Simulation summary

Formula, Space group, Theory, Remark, Highest-frequency Γ mode without LO–TO splitting [cm^-1], experiment
sylvanite (AgAuTe4), -, vdW-DF3-opt2, without LO-TO splitting, 162, "highest zone-centre phonon = 158 cm⁻¹ (300 K, polarized Raman)"
RbFeMo2O8 (rubidium iron molybdenum oxide), P-3m1, BEEF-vdW, without LO-TO splitting, 919, -
stibnite Sb2S3, -, rev-vdW-DF2, without LO-TO splitting, 320, -
ZrSnS3, Pnma, r²SCAN+rVV10, without LO-TO splitting, 337, "highest zone-centre phonon = 331.5 cm⁻¹ (single crystal, 5 K, Raman)"
xenotime YPO4, I41/amd, HSE06+D3, without LO-TO splitting, 1090, highest zone-centre phonon = 1058 cm⁻¹ (Raman)
tetragonal Na3SbS4, P-421c, BLYP, without LO-TO splitting, 342, -
zinc-blende AlSb, -, BLYP, without LO-TO splitting, 290, highest zone-centre phonon = 319 cm⁻¹ (infrared reststrahlen reflectivity)
tetragonal BiOCl, P4/nmm, vdW-DF2, without LO-TO splitting, 437, -
chalcopyrite ZnGeP2, -, revPBE, without LO-TO splitting, 366, highest zone-centre phonon = 399 cm⁻¹ (optical phonon spectroscopy)
trigonal Li2ZrF6, -, B3LYP, without LO-TO splitting, 570, -
rock-salt CrN, Fm-3m, DFT-PBEsol, without LO-TO splitting, 551, "CrN (Fm-3m): highest zone-centre phonon = 403 cm⁻¹ (film, 300 K, far-infrared ellipsometry)"
γ-CuBr, F-43m, rev-vdW-DF2, without LO-TO splitting, 130, "highest zone-centre phonon = 138 cm⁻¹ (single crystal, 80 K, Raman)"